Computed values

According to GFN1-xTB (tight binding), zincblende gallium monophosphide has a volume of 22.5 Å3/atom. Measurements on it find a volume of 20.24 Å³/atom (diffraction).